First-principles data

nickel(II) orthosilicate spinel | MACE-MPA-0 (machine-learned potential) | volume 9.6 Å³ per atom [experiment: volume 9.30 Å³/atom (296 K, diffraction)]
Tl2PdCl4 (P4/mmm), Zn substituting for Tl, 1 in 8 | GGA-PBE | substitution energy 0.99 eV
scheelite-type hafnium germanate, neutral Ge on the Hf site (Ge_Hf), 24-atom supercell | WC | calculated widest gap near the Fermi level 1.862 eV | calculated gap between filled and empty levels 1.862 eV
ordered Sb2Se1.5Te1.5 (Cm), sheet, 1 ML | PBE+D3(BJ) | cleavage energy 0.43 J/m²
α-boron (R-3m), neutral He interstitial defect (He_i), 48-atom cell, chemical potentials of the pure elements | PET-OMAD-S (machine-learned potential) | defect formation energy 1.44 eV
magnesium metagermanate ilmenite, (0001) surface, film 9.2 angstroms in thickness | RPBE | electron affinity 2.30 eV
CuPt-ordered AlGaAs2 (R3m), (11-20) surface, 8.1 Å film | WC | calculated band gap 1.12 eV
hexagonal cadmium selenide, (11-20) surface, film 6.5 angstroms in thickness | GGA-PBEsol | surface energy 0.33 J/m²
C7 N1 Si8 (Fmm2), near configuration | GGA-PBEsol | shortest distance between the two N atoms 3.026 Å
cubic Ti3Sb, neutral Sb vacancy (V_Sb), 32-atom supercell | GGA-PBE (remark: doubtful: the average over energy may be far from the value at the Fermi level itself, and can even change the other way) | density of states within about 0.4 eV of the Fermi level 1.536 states/eV per atom
C1 N5 Zr6 (C2/m) | MACE-MPA-0 (machine-learned potential) | bulk modulus 249 GPa
cadmium(II) sulfide (CdS) (P63/mmc), (11-20) surface, film 11.5 angstroms in thickness | GGA-PBE | ionization potential 6.15 eV [experiment: CdS (phase not stated): ionisation energy 7.26 eV (photothreshold)]
Fe4Co (C2/m), (100) surface, 10.5 Å film | RPBE (remark: doubtful) | work function 4.38 eV
Cd6 S5 Se1 (P31m) | Stillinger-Weber (force field) | bulk modulus 60 GPa
alpha-silicon nitride, neutral H interstitial defect (H_i), 28-atom supercell | GGA-PBEsol | calculated widest gap near the Fermi level 4.270 eV | calculated gap between filled and empty levels 0.000 eV [experiment: undoped Si3N4 (P31c): optical gap 5.6 eV (powder, diffuse reflectance edge)]
Li2SeO4 (P21/c) | r²SCAN | density 2.909 g/cm³ | mean distance to the nearest neighbour 1.721 Å | lattice constant a 8.671 Å | lattice constant b 5.137 Å | lattice constant c 8.449 Å | β of the conventional cell 107.9 °
ordered AlAs0.5P0.5 (P-4m2) | HSE | calculated widest gap near the Fermi level 1.948 eV | calculated gap between filled and empty levels 1.948 eV
elemental silver (Ag), (0001) film, roughly 12 Å in thickness, outermost Ag sites occupied by Al | BLYP | work function 3.54 eV
ordered W0.5Mo0.5S2 (P-6m2), Sb-on-Mo substitution (Sb_Mo), 25% Sb doping, +2.25% biaxial strain in the (0001) plane | HSE (remark: doubtful) | net spin moment of the cell 0.500 μB | largest spin moment on one atom 0.119 μB
Sc1 Si4 Zr3 (Imm2), (100) surface, film 5.7 angstroms in thickness | GGA-PBE | surface energy 2.14 J/m²
Al2 As1 Ga1 Sb2 (Cm), neutral Ga on the Sb site (Ga_Sb), 30-atom supercell | r²SCAN | mean outward shift of the defect site's first shell of neighbours -0.142 Å | largest shift of a host atom 0.244 Å
ordered Mg0.6Cd0.4O (Immm), (010) surface, film 6.7 angstroms in thickness | GGA-PBE (remark: doubtful: it includes the strain energy of another functional's geometry) | surface energy 0.55 J/m²
Bi1 Sb1 Se2 Te1 (R3m), sheet, number of layers: 2 | HSE06@PBE | calculated band gap 0.94 eV [experiment: bulk Bi1 Sb1 Se2 Te1 (phase not stated): band gap 0.3 eV (single crystal, approximate, bulk gap of topological insulator)]
α-trimanganese tetroxide | GGA-PBEsol | largest spin moment on one atom 3.580 μB [experiment: ordered moment 4.65 μB (for Mn, the largest, on the Mn²⁺ site, at 4.2 K, by neutron diffraction)]